Within HSE06, CsZn4Ga5Te3Se9 in P1 is found to have a calculated band gap of 2.6 eV.

Within HSE06, RbCa2Th2Ti4VO16 in P-1 is found to have a calculated band gap of 1.8 eV.

Zn2AlAsSe2 in Imm2 was studied in r²SCAN, where its calculated band gap equals 2.0 eV.

Within HSE06, KCu3WS4 in P2_1 is found to have a calculated band gap of 0.9 eV.

Within HSE06, Sb2Te3 in P-3c1 is found to have a calculated band gap of 0.7 eV. In the lab, Sb2Te3 (R-3m) shows a band gap of 0.28 eV.

CrTe3O12 in P2_1 was studied in r2SCAN+rVV10, where its calculated band gap equals 1.8 eV.

Th13O14Te12 in P4/nmm was studied in HSE06, where its calculated band gap equals 0.9 eV.

LaRhO3 in Pbcm was studied in HSE06, where its calculated band gap equals 2.3 eV. As measured, LaRhO3 (Pnma) has a band gap of 1.6 eV.

PdIn14Ge6S28 in P1 was studied in r2SCANh, where its calculated band gap equals 1.8 eV.

Within r²SCAN, Ga4As2O9 in Pbam is found to have a calculated band gap of 4.0 eV.

Li2Cu2SiTe4 in Pnma was studied in HSE06, where its calculated band gap equals 1.3 eV.

Si33C31 in P-43m was studied in DD-r2SCANH, where its calculated band gap equals 2.0 eV.

CsScS2 in I-42d was studied in HSE06, where its calculated band gap equals 4.0 eV.

ZnBeSe2 in Pmn21 was studied in HSEsol, where its calculated band gap equals 3.4 eV.

Within HSE06, trirutile Bi2MgO6 is found to have a calculated band gap of 1.1 eV. In experiments on it, the optical gap is 1.61 eV (diffuse reflectance).

Within HSE06, KBa2O(PO4) in I4/mcm is found to have a calculated band gap of 4.5 eV.